Computed values

According to HSE, LaTl$_{2}$P$_{2}$S$_{7}$ (C2/m, no. 12) has a calculated direct band gap of 3.08 eV and a calculated E$_{g}$^SOC of 2.98 eV.

According to r²SCAN, AlNiLu$_{2}$ (Fm$\bar{3}$m, no. 225) has a net magnetic moment μ of 0.0 Bohr magnetons per atom.

At the r2SCAN+rVV10 level, CuIn5Al4F30 (P-1) shows a shear modulus μ of 39 GPa and a Young's modulus E of 90 GPa.

According to r²SCAN, a (130)-oriented Sc$_{4}$YO$_{6}$ surface (Cmcm, no. 63) has a surface energy per unit area of 1.2 J/m2.

According to r2SCAN+rVV10, Cu$_{5}$Th$_{2}$Sr$_{2}$LiNaSi$_{5}$ (R3m, no. 160) has an average volume per atom of 20 Å³ per atom.

At the r²SCAN level, GaPdRhMn (I$\bar{4}$m2, no. 119) shows a B$_{0}$ of 178 GPa.

According to r2SCAN+rVV10, barium silicide (BaSi$_{2}$) (Fd$\bar{3}$m, no. 227) has an average volume per atom of 29 Å³ per atom. Measurements on BaSi2 (P-3m1) find a volume of 25.20 Å³/atom (diffraction).

At the r2SCAN+rVV10 level, Ir$_{12}$Th$_{4}$Cs$_{5}$Si$_{8}$B$_{4}$ (Cmmm, no. 65) shows a formation enthalpy of -0.8 eV atom⁻¹.